Calculated properties

crystal, symmetry, system, expt., method, V/N [Å³/atom]
CdZn₅SeTe₅, P3m1, -, -, PBEsol, 28
GeSiCSn, R3m, -, -, PBE, 19
gold arsenide AuAs₃, P4/mmm, -, -, PBE, 21
titanium tantalum carbide TiTaC₂, R3̄m, -, -, PBEsol, 10
silver iodide Ag₂I₃, R3̄c, under 8 GPa pressure, -, MACE-MPA-0 (machine-learned potential), 27
Mo₄S₃Se₅, Pm, under uniaxial strain of +0.5% in the [100] direction, -, PBE+D3(BJ), 19
Cr₂MoCN₂, Amm2, -, -, MACE-MPA-0 (machine-learned potential), 9
magnesium mercury oxide Mg₅HgO₆, Cmmm, -, -, PBEsol, 10
zirconium tetrachloride, P2/c, -, volume 27.82 Å³/atom (diffraction), rev-vdW-DF2, 27
titanium iridium silicide Ti₃IrSi₄, Pm, +0.8% biaxial strain parallel to (001), -, r2SCAN, 14
Pb₇Se₆Te, C2/m, -, -, PET-OMat-S (machine-learned potential), 31
niobium molybdenum nitride Nb₇MoN₈, Pmm2, -, -, PET-OMat-S (machine-learned potential), 11
corundum-type chromia, -, under uniaxial strain of -1.5% in the [0001] direction, unstrained Cr2O3 (R-3c): volume 9.62 Å³/atom (diffraction), PBEsol, 9
Ta3Nb3CN5, P4mm, -, -, rev-vdW-DF2, 11
sodium niobium sulfide Na₂Nb₃S₆, R32, under uniaxial strain of +2% in the [0001] direction, -, PET-MAD-S 1.6 (machine-learned potential), 20
Na2NbNO6, R32, -, -, SevenNet-l3i5 (machine-learned potential), 15
Cu2Sc3GaO8, R-3m, -1.5% biaxial strain in the (11-20) plane, -, r2SCAN, 11
ScAlO3, R32, at 2 GPa, ScAlO3 (Pnma) at ambient pressure: volume 9.30 Å³/atom (diffraction), rigid-ion Morse (force field), 10
BeAl intermetallic, Pm3̄m, -, -, revPBE, 12
rock-salt HgTe, Fm-3m, started as R-3m, HgTe (F-43m): volume 34.01 Å³/atom (diffraction), PET-OMat-S (machine-learned potential), 29
TaNbS₂Te₂, P6̄m2, +1.5% biaxial strain parallel to (0001), -, PBE+D3(BJ), 21
calcium magnesium iron hydride CaMgFeH₆, F4̄3m, +1.5% biaxial strain parallel to (110), -, r2SCAN, 8
mercury zinc sulfide HgZnS₂, P3m1, -, -, PBE, 23
gold indium iodide AuInI₄, P3̄m1, -, -, LDA, 32
Pd4SiGe3, Pm, -, -, MACE-MPA-0 (machine-learned potential), 16
lanthanum yttrium gallium oxide LaYGa₂O₆, P4/mmm, under 2 GPa pressure, -, r2SCAN, 11
rutile nickel fluoride, -, -, volume 11.11 Å³/atom (diffraction), LDA, 10
lead germanide PbGe₄, I4̄m2, -, -, SevenNet-l3i5 (machine-learned potential), 27
SnPb₂SiGe₄, Amm2, +1.5% biaxial strain parallel to (010), -, LDA, 27
InCu3O2, Pmma, at 16 GPa, -, PBE, 12
Ge3Si3N8, P-6, -, -, PBE, 12
SnSi3CGe3, Pm, +3% biaxial strain in the (001) plane, -, PBEsol, 21